compound; space group; case; theory; remark; volume [Å³/atom]; experimental value
YAgAl; P-62m; -; PET-OMat-S (machine-learned potential); -; 21.5; -
FeB; P-6m2; +0.75% uniaxial strain along [1-100]; DFT-PBEsol; -; 8.0; unstrained FeB (Pnma): volume 8.23 Å³/atom (300 K, diffraction)
NiCdF6; R-3; -1% uniaxial strain along [0001]; DFT-HSE06; -; 13.0; -
Sr4CrFeO6; C2/m; +0.8% uniaxial strain along [001]; DFT-r2SCAN; -; 15.0; -
CoNiSi4; Pmmn; +3% biaxial strain in the (100) plane; WC; -; 13.2; -
KAlSe2; I4/mcm; +2.4% biaxial strain in the (001) plane; DFT-HSE06; -; 27.7; -
Ti2Cr; I4/mmm; +1.5% biaxial strain in the (001) plane; DFT-PBEsol; -; 14.8; -
Mg2Y3Al; P-3m1; -; vdW-DF-cx; -; 25.4; -
HfZrSnSe6; R3; -; rev-vdW-DF2; -; 25.7; -
CuNi2IO6; R3; -; DFT-PBEsol; doubtful: the cells may be in different spin or electronic states, so their differences needn't come from the stated change; 10.4; -
LaPtAu2; C2/c; at 1.5 GPa; DFT-PBEsol; -; 20.7; -
NiAuPd3In; P-6m2; -; PET-OMat-S (machine-learned potential); -; 16.0; -